Computed values

According to PBE, Si5GeN8 (Pm) (ε_biax = -1.5% in the (001) plane) has a maximum first-shell bond length around silicon of 1.764 Å and a lattice strain Δd/d_0 of the (001) planes of 1.072 %. According to PBE, In2GaSb3 (Imm2) (+0.8% uniaxial strain along [010]) has a mean atomic volume of 34.8 Å³/atom. At the r2SCAN level, InGa4AlN6 (Cm) shows a harmonic average of the effective mass of holes over crystal directions of 0.563 mₑ. According to GFN1-xTB (tight binding), Ti4CN3 (C2/m) (-0.8% axial strain in the [100] direction) has an E_strained − E_unstrained of 0.512 meV atom⁻¹ and a uniaxial tensile stress (negative in compression) of -2.422 GPa. At the SevenNet-l3i5 (machine-learned potential) level, In2O (Pn-3m) shows a minimum optical phonon frequency ω_min at the Γ point (imaginary modes negative) of -101.4 1/cm. According to PBE, MgS (P63mc) has a static dielectric constant of 6.7. As measured, MgS (rock salt, Fm-3m) has a static permittivity of 11. At the PBE level, Tb9Mo4Fe (P63/mmc) shows an a-axis lattice constant of 9.382 Å and a lattice constant c of 8.859 Å. At the r2SCAN level, Si5C (I-4m2) (-1% axial strain in the [001] direction) shows an a-axis lattice constant of 3.591 Å, a lattice constant c of 15.27 Å, a ρ of 2.571 g cm⁻³, a mean nearest-neighbour distance of 2.165 Å, a shortest C nearest-neighbour distance of 2.048 Å and a maximum first-shell bond length around carbon of 2.048 Å. According to AM05, CaMnSSe (R3m) (remark: not the ground state) has a largest on-site spin moment of 4.420 μB. According to MACE-MPA-0 (machine-learned potential), Fe3Ni3O8 (Imm2) (+1.6% uniaxial strain along [001], other dimensions held) has an E_strained − E_unstrained of 1.962 meV atom⁻¹ and a uniaxial tensile stress (negative in compression) of 3.594 GPa. According to SevenNet-l3i5 (machine-learned potential), InGaZnO4 (R3m) (ε_biax = +1.2% in the (0001) plane) has a mean atomic volume of 12.3 Å³/atom. According to PBEsol, rutile (TiO2) (ε_biax = -1% in the (001) plane) has a minimum optical phonon frequency ω_min at the Γ point (imaginary modes negative) of 86.40 1/cm, a mean electronic dielectric constant ε_∞ of 8.007 and a long-wavelength refractive index n_∞ averaged over polarisation directions of 2.830. As measured, unstrained TiO2 (rutile, P42/mnm) has an electronic permittivity of 7.3 (square of refractive index) and a refractive index of 2.9 (larger of the two principal indices). According to PBEsol, Mg2Sn3S4Se (Imm2) (constrained to the Mg2Pb3S4Se lattice) has a mean nearest-neighbour distance of 2.728 Å and a ⟨d⟩ from the Sn site to its 6 NNs of 2.912 Å. At the PBE level, NbSiC2 (P3m1) ((0001) in-plane biaxial strain of +1.6%, no out-of-plane cell relaxation) shows an average DOS within approximately ±0.4 eV of the Fermi level of 0.359 states/eV per atom, an E_strained − E_unstrained of 8.367 meV atom⁻¹ and a mean in-plane normal stress in the tension-positive convention of 6.722 GPa. According to PBE, Zn4SSeTe2 (P3m1) has a mean atomic volume of 25.6 Å³/atom. At the PBE level, MoP (P-6m2) (remark: without LO-TO splitting) shows a highest-frequency Γ mode without LO–TO splitting of 398 1/cm. As measured, it has a highest zone-centre phonon of 409 cm⁻¹ (single crystal, Raman at room temperature).